Computed values

[SevenNet-l3i5 (machine-learned potential)] BiGa5Sb4 (No. 160): bulk elastic modulus = 24 GPa
[PBE] In2N5Sc2Y (No. 12): Hill-averaged shear modulus GH = 99.77 GPa, VRH-averaged elastic modulus E = 250.2 GPa, polycrystalline Poisson's ratio ν (Hill average) = 0.254, longitudinal wave velocity of the polycrystalline aggregate = 6.979 km s⁻¹, S-wave velocity of the polycrystalline material = 4.007 km s⁻¹
[PBEsol] SiC (P63/mmc): mean atomic volume = 8.4 Å³ per atom [expt.: SiC (24-layer polytype, R3m): volume 10.37 Å³/atom (diffraction)]
[PBEsol] Pt2SeSTe2, sheet (remark: doubtful: the cell and its end members may not have kept one structure): E_mix (reference: PtSeTe and PtSTe sheets of the same type) = -1.906 meV atom⁻¹
[PBE] C2N3Ti5 (No. 12): a = 10.05 Å, length of lattice vector b = 3.026 Å, unit-cell edge length c = 7.415 Å, crystallographic density Dx = 5.172 g/cm^3, average nearest-neighbor distance = 2.131 Å, β (conventional cell) = 119.6 degrees
[LDA] C2GeSi2Sn (No. 156), Ga_Ge defect, 1 in 4 (remark: doubtful: it includes the strain energy of another functional's geometry): ΔE_sub = -0.08 eV
[GFN1-xTB (tight binding)] GeSn (No. 51): mean atomic volume = 28.3 Å³ per atom
[PET-OMat-S+D3(BJ) (machine-learned potential)] Ga3InSb4 (No. 215): longitudinal wave velocity of the polycrystalline aggregate = 3.795 km s⁻¹, S-wave velocity of the polycrystalline material = 2.115 km s⁻¹, ΘD (elastic) = 224.9 K
[LDA] Mo3Te8W (No. 25): theoretical largest energy gap near the Fermi level = 0.716 eV, theoretical energy gap between occupied and unoccupied states = 0.716 eV
[PBE0@PBE] monoclinic GaAlO3 (C2/m), (100) surface, 11.5 Å film: theoretical band gap = 5.91 eV [expt.: GaAlO3 (alloy, R-3c): band gap 6.45 eV (film, XPS energy-loss onset)]
[PBEsol] CoRh (No. 187), (11-20) facet, 6.6 Å film (remark: doubtful: it includes the strain energy of another functional's geometry): E_surf = 2.95 J/m^2
[PBEsol] TaW2 (No. 69), (001) facet, 6.7 Å film: density of states within about 0.2 eV of the Fermi energy = 0.883 states/eV per atom
[PBEsol] Mg2Zn (No. 12), (001) facet, 7.1 Å film: E_surf = 0.82 J/m^2
[r2SCAN+rVV10] CoCuSi2 (Pmc21), Pd substituting for Co, 1 in 8 (remark: doubtful: it includes the strain energy of another functional's geometry): ΔE_sub = 0.28 eV
[RPBE] L12 AgAu3 (No. 221): mean atomic volume = 18.9 Å³ per atom
[RPBE] CaAl2C2 (P2/m), (110) surface, 5.0 Å film: ionization potential = 2.78 eV
[r2SCAN+rVV10] MnP-type nickel monosilicide (No. 62): density of states within about 0.4 eV of the Fermi energy = 0.246 states/eV per atom
[MACE-MPA-0 (machine-learned potential)] Al2N3Y (No. 164), neutral Y_Al defect, 24-atom cell, from the pure elements: E_form = 0.01 eV
[PBE] epsilon-tantalum nitride (No. 189), (10-10) facet, 16.6 Å film: average nearest-neighbor distance = 2.093 Å, slab thickness between the outermost nuclei = 14.73 Å, minimum interatomic distance = 2.050 Å
[WC] N2NbTa (No. 44), (100) facet, 7.3 Å film: density of states within about 0.2 eV of the Fermi energy = 0.525 states/eV per atom
[PBE+D3(BJ)] AlGaIn2O6 (No. 6) (remark: doubtful: it includes the strain energy of another functional's geometry): alloy formation enthalpy from the R3m parent compounds InAlO3 and InGaO3 = 0.288 meV atom⁻¹
[PBEsol] Ta2NbTe6 (C2/m), (010) surface, 3.6 Å film: theoretical band gap = 0.00 eV
[SevenNet-0+D3(BJ) (machine-learned potential)] chromium silicon telluride, neutral V_Cr defect in a sheet, 30-atom cell, from the pure elements: E_form = 1.56 eV
[r²SCAN] Ge2N4Si (No. 11), (010) facet, 7.6 Å film: average nearest-neighbor distance = 1.735 Å, slab thickness between the outermost nuclei = 6.636 Å, minimum interatomic distance = 1.612 Å
[PET-MAD-S 1.6 (machine-learned potential)] CdHgS2 (R3m), (11-20) surface, 6.2 Å film: E_surf = 0.38 J/m^2
[PET-OMat-S+D3(BJ) (machine-learned potential)] MnC2O6 (P21/c), sheet, 1 layer: energy of cleavage = 0.10 J/m^2
[PBE+D3(BJ)] Bi2SSb6Se5Te6 (No. 6): crystallographic density Dx = 6.682 g/cm^3, average nearest-neighbor distance = 2.917 Å, a = 7.216 Å, length of lattice vector b = 4.163 Å, unit-cell edge length c = 19.52 Å, β (conventional cell) = 97.12 degrees
[r²SCAN] zinc-blende GeSi: crystallographic density Dx = 3.895 g/cm^3, average nearest-neighbor distance = 2.407 Å, mean Si–neighbor distance (4 nearest neighbors) = 2.407 Å, mean Ge–neighbor distance (4 nearest neighbors) = 2.407 Å
[rVV10] Al2AsI (Cm): density of states within about 0.4 eV of the Fermi energy = 0.149 states/eV per atom
[PBEsol] MoSi4Ti3 (No. 47), Fe_Mo defect, under -1.5% of biaxial strain in the (010) plane (on the ordered crystal's own axes), 1 in 4: a = 3.440 Å, length of lattice vector b = 4.333 Å, unit-cell edge length c = 7.399 Å, average nearest-neighbor distance at the 12-coordinate dopant site = 2.668 Å, relative variation of the volume per atom = -1.514 %
[PBE] Ge3Pd5Pt (No. 38): mean atomic volume = 15.5 Å³ per atom
[PBEsol] TiPtSi2 (Pmn21): mean atomic volume = 14.2 Å³ per atom